- rhombohedral MgSSe4Zn4 in R3m, No. 160: DFT-PBE ΔE_f -0.8 eV atom⁻¹
- monoclinic Mg3S2Se3TeZn3 in Pm, No. 6: DFT (LDA) (remark: doubtful: it includes the strain energy of another functional's geometry) ΔE_f -0.9 eV atom⁻¹
- EuGe2-type CaSi2: PET-MAD-S 1.6 (machine-learned potential) ΔE_f -0.4 eV atom⁻¹; vs measured: CaSi2 (6-layer polytype, R-3m): formation enthalpy -113.4 kJ/mol (powder, 298 K, Knudsen effusion mass spectrometry and microbalance)
- Hf2VSe6 in C2/m: PBE+D3(BJ) ΔE_f -1.1 eV atom⁻¹
- orthorhombic GaIn3P4 in Amm2, No. 38: PBE+D3(BJ) ΔE_f -0.2 eV atom⁻¹
- GaInSeTe, two-dimensional structure: DFT (LDA) (remark: doubtful: it includes the strain energy of another functional's geometry) ΔE_f -0.3 eV atom⁻¹
- hexagonal CdPt2Sn in P-6m2, No. 187: DFT-PBE ΔE_f -0.4 eV atom⁻¹
- trigonal S2Ti in P-3m1, No. 164, two-dimensional structure, thickness 1 layer: PBE+D3(BJ) ΔE_f -1.3 eV atom⁻¹
- hexagonal Si2Ta: DFT-PBEsol (remark: doubtful: it includes the strain energy of another functional's geometry) ΔE_f -0.6 eV atom⁻¹; vs measured: formation enthalpy -117 kJ/mol (298 K)
- monoclinic Nb2O15Ta4 in Cm, No. 8: LAK (remark: doubtful: it includes the strain energy of another functional's geometry) ΔE_f -3.1 eV atom⁻¹
- orthorhombic O2Si in Pna21, No. 33: DFT-r2SCAN ΔE_f -3.0 eV atom⁻¹; vs measured: O2Si (α): formation enthalpy -910.7 kJ/mol (single crystal, 298.15 K, calorimetry)
- hexagonal Hf2S in P63/mmc, No. 194: DFT-PBE (remark: doubtful: it includes the strain energy of another functional's geometry) ΔE_f -1.0 eV atom⁻¹